DFT results

| formula | symmetry | system | theory | remark | result | observed |
|---|---|---|---|---|---|---|
| Ta₃CN₂ | R32 | Bi_Ta, site fraction 1/12 | r²SCAN+SOC | doubtful: it includes the strain energy of another functional's geometry | substitutional energy 6.4 eV | - |
| antimony triselenide (Sb₂Se₃) | Pnma | - | PBE+D3 | doubtful | electron effective mass m* 0.16 m_0 | electron mass = 2.2 m_e |
| ordered Hf₀.₅Ti₀.₅N | P4/mmm | Sn_Ti, site fraction 1/8 | MACE-MPA-0 (machine-learned potential) | - | substitutional energy 6.1 eV | - |
| rokühnite (H₄FeO₂Cl₂) | - | - | PBEsol+U | doubtful: it relaxed to a cell whose proportions differ from the given one's by over 8% | volume per atom 12 A^3/atom | volume = 12.06 Å³/atom (diffraction) |
| ordered AgAl₀.₅In₀.₅O₂ | P3̄1m | - | PBEsol | - | theoretical Eg 0.9 eV | - |
| Al₅InP₂As₃Sb | Cm | - | PBEsol | - | E_mix (ref. In₆P₂As₃Sb and Al₆P₂As₃Sb, both Cm) 13.60 meV/atom | - |
| Zr₂CN | P4/mmm | - | PBE | - | average DOS within approximately ±0.4 eV of the Fermi level 0.254 states/eV per atom | - |
| dimolybdenum nitride (Mo₂N) | R3̄m | - | PBE | - | cell length a 2.901 Å; lattice constant c 14.95 Å; theoretical density 9.419 g cm⁻³; mean nearest-neighbour distance 2.150 Å; minimum nearest-neighbour distance 2.150 Å | Mo2N (fcc, Fm-3m): density = 9.46 g/cm³ |
| Ti₃SnSi₄S₁₆ | I4̄m2 | - | PBE+D3(BJ) | - | electron effective mass m* 0.59 m_0 | - |
| Hf₃Ge₃N₈ | Imm2 | C_N (next to 2 Ge and 2 Hf), site fraction 1/16 | r²SCAN+D3(BJ) | - | substitutional energy 3.5 eV | - |
| Sc₂GeHfO₇(010) surface | Cm | 13.2 Å slab | r²SCAN+rVV10 | - | E_vac − E_VBM 6.9 eV | - |
| hcp Ir | P63/mmc | neutral Ir interstitial, 36-atom cell, from the pure elements | MEAM (force field) | doubtful: the cell isn't fully relaxed | defect formation energy 17.5 eV | - |
| TiW(010) surface | Cmmm | 9.0 Å slab | PBEsol | - | electron work function 4.8 eV | - |
| Au₃Cu₅Sn₈ | P2/m | Ga_Sn (site 3 of 4), 12.5% Ga-doped | r2SCAN | - | doped-site bond distance d_avg, averaged over the 6 nearest neighbours 2.695 Å; change in average atomic volume -2.287 % | - |
| ordered Sn₀.₅Ge₀.₂₅Si₀.₂₅O₂ | Cmmm | Sb_Ge, site fraction 1/4 | r2SCAN | - | cell length a 6.409 Å; unit-cell parameter b 6.517 Å; lattice constant c 6.061 Å; doped-site bond distance d_avg, averaged over the 6 nearest neighbours 2.041 Å; change in average atomic volume 2.506 % | - |
| Pt₃S₂Se₄ | C2/m | nanosheet, thickness 1 layer | LDA | - | E_vac − E_VBM 6.1 eV | - |